Simulation summary

1. Ca4TeSBr2 (P2/m, monoclinic): optPBE-vdW volume 28.0 Å3/atom
2. SrCaMgAsP (Cmc21, orthorhombic): HSE06 volume 25.6 Å3/atom
3. NaAgMgSnS4 (I-4, tetragonal): MACE-MPA-0 (machine-learned potential) volume 25.5 Å3/atom
4. 1T-VSe2, under uniaxial strain of -1% in the [0001] direction: HSE06+D3(BJ) volume 18.8 Å3/atom
5. Li2SnO3 (Cmmm), -1.2% uniaxial strain along [100]: HSE06 volume 10.2 Å3/atom
6. CaZrTi2O7 (C2, monoclinic): MACE-MPA-0 (machine-learned potential) volume 14.6 Å3/atom
7. ZrTaC (P21/m, monoclinic): HSE06 volume 15.2 Å3/atom
8. Sr2AsCl (R-3m, rhombohedral), biaxially strained by +3% in the (0001) plane: vdW-DF2 volume 34.1 Å3/atom
9. LaPdAgGa2 (I-4m2, tetragonal): PBEsol volume 19.8 Å3/atom
10. Nb2CoIr3 (R-3m, rhombohedral): AM05 volume 14.8 Å3/atom
11. ordered Al0.5In0.25Ga0.25 (P4/mmm, tetragonal): HSE06 volume 19.4 Å3/atom
12. ZrTe (P4/nmm): SevenNet-l3i5 (machine-learned potential) volume 26.9 Å3/atom [observed: ZrTe (P-6m2): volume 23.63 Å³/atom (diffraction)]
13. YScAs2O8 (I-4m2, tetragonal): HSE06 volume 12.3 Å3/atom
14. ZrAgSn (P63mc, hexagonal): MS-PBEl volume 20.5 Å3/atom
15. Ta2Cu2Si2AsP (P4mm): PBEsol volume 14.2 Å3/atom
16. ordered Mg0.5Hg0.5S0.25Te0.75 (Pmm2, orthorhombic): r2SCAN volume 31.8 Å3/atom